compound; space group; case; theory; remark; result; experiment
VTi3O8; C222, #21; -; PBEsol; -; computed VBM–CBM gap 0.00 eV; -
NiTa5; P6_3/mmc, #194; -; LDA; -; near-Fermi-level density of states (DOS, window half-width ≈ 0.4 eV) 0.926 states/eV per atom; -
Cr4ScC4; I4/m, #87; at 4 GPa; PBEsol; -; near-Fermi-level density of states (DOS, window half-width ≈ 0.2 eV) 0.749 states/eV per atom; -
Sn2GeSi5; Cmm2, #35; -; r2SCAN; -; "unit cell dimension a 8.088 Å; b 8.110 Å; lattice constant c 5.782 Å; theoretical density 3.944 g/cm^3; average nearest-neighbour interatomic distance 2.445 Å"; -
SnGeO2; Pc, #7; biaxially strained by +1% in the (010) plane; DD-RSH-CAM; -; "computed min. direct gap 2.957 eV; median optical transition energy E_med 5.937 eV"; -
HfCrCN; R3m, #160; -; PET-OMat-S (machine-learned potential); not the ground state; "c44 135.3 GPa; Poisson's ratio (Voigt–Reuss–Hill average) 0.239; longitudinal wave velocity of the polycrystalline aggregate 6.384 km/s; aggregate shear-wave velocity VS 3.738 km/s; Debye temperature from elastic constants 561.4 K"; -
Ge2Ga2Te5; P-3m1, #164; biaxially strained by +1% in the (0001) plane; rev-vdW-DF2; -; average volume per atom 27.4 Å³/atom; -
NbGaBa2O6; P4/mmm, #123; uniaxially strained by -2.4% along [100]; PBEsol; -; minimum optical phonon frequency ω_min at the Γ point (imaginary modes negative) -155.1 cm⁻¹; -
CoPdGeSi3; R3m; -; r2SCAN-L; -; average volume per atom 14.9 Å³/atom; -
TaZrHfS6; R3, #146; with the lattice vectors of HfZrTaSe6; r2SCAN; -; computed VBM–CBM gap 0.00 eV; -
PtNiO4; P-3m1, #164; uniaxially strained by -1% along [0001]; r2SCAN+rVV10; -; "unit cell dimension a 2.965 Å; lattice constant c 24.89 Å; theoretical density 8.351 g/cm^3; average nearest-neighbour interatomic distance 1.958 Å; smallest first-neighbour distance of platinum 2.000 Å; longest Pt bond length in the first coordination shell 2.001 Å"; -
Co3Pt; Pm-3m, #221; biaxially strained by -2.4% in the (110) plane; LDA; -; average volume per atom 11.0 Å³/atom; -
Ta5Cr3; P4/mmm; -; r2SCAN; -; near-Fermi-level density of states (DOS, window half-width ≈ 0.2 eV) 1.145 states/eV per atom; -
AlNi2Ti; P4/mmm, #123; -; HSEsol; -; computed VBM–CBM gap 0.00 eV; AlNi2Ti (Heusler, Fm-3m): band gap 0 eV (a metal, no gap)
Be4HgS3Se2; Imm2, #44; -; r2SCAN; -; average volume per atom 17.6 Å³/atom; -
Ba5Sb2OTe; P4/mmm, #123; with the lattice vectors of Ba5Sb2OSe; HSE06; -; computed min. direct gap 1.054 eV; -
CuPb5; P4/mmm; -; PBEsol; -; average volume per atom 26.7 Å³/atom; -
GaNi2Mo; P4/mmm, #123; -; LDA; -; formation energy per atom -0.25 eV atom⁻¹; -
marshite (CuI); -; -; r2SCAN; -; B0 44 GPa; bulk modulus 36.6 GPa (powder, high-pressure neutron diffraction)
SnMo3S2Se6; P3m1; -; HLE17; -; "reflectance R at λ = 589 nm 44.42 %; optical constant n at 589 nm 3.954; k (589 nm) 1.979; optical constant n at 193 nm 1.427; k (193 nm) 2.141"; -
cubic TaRbO3; -; -; r2SCAN; doubtful; orientationally averaged effective hole mass (harmonic average) 1.454 m0; -
ScInPbCl6; P312; +0.5% uniaxial strain along [0001]; MACE-MPA-0 (machine-learned potential); -; "strain energy per atom 0.026 meV per atom; tension-positive uniaxial stress 0.048 GPa"; -
ZrMgTe2; P6_3/mmc, #194; -; SOGGA11; -; formation energy per atom -1.11 eV atom⁻¹; -
ZrPt3; I4/mmm; -; PBEsol; -; B0 245 GPa; -
SnZrHf2S8; C2/m, #12; -; HSE06+D3(BJ); -; computed VBM–CBM gap 1.07 eV; -
Cu3TaS3Te; R3m; -; rev-vdW-DF2; -; computed VBM–CBM gap 1.62 eV; -
Pb3ZnS4; Pmn21; -; r2SCAN; -; average volume per atom 25.4 Å³/atom; -
La5SbBi4; I4/m, #87; uniaxially strained by -1% along [001]; r2SCAN; -; "near-Fermi-level density of states (DOS, window half-width ≈ 0.2 eV) 0.076 states/eV per atom; strain energy per atom 1.468 meV per atom; tension-positive uniaxial stress -1.280 GPa"; -
PdPtIr2; P4/mmm, #123; -; PBEsol; -; computed VBM–CBM gap 0.00 eV; -
ZnTl3AsSe4; P1; -; PET-MAD-S 1.6+D3(BJ) (machine-learned potential); -; average volume per atom 28.3 Å³/atom; -
Mo4C3; R-3m; -; PBEsol; -; B0 287 GPa; -
La2CuIrAs2O2; P-4m2; -; HSE06; doubtful: it includes the strain energy of another functional's geometry; formation energy per atom -1.93 eV atom⁻¹; -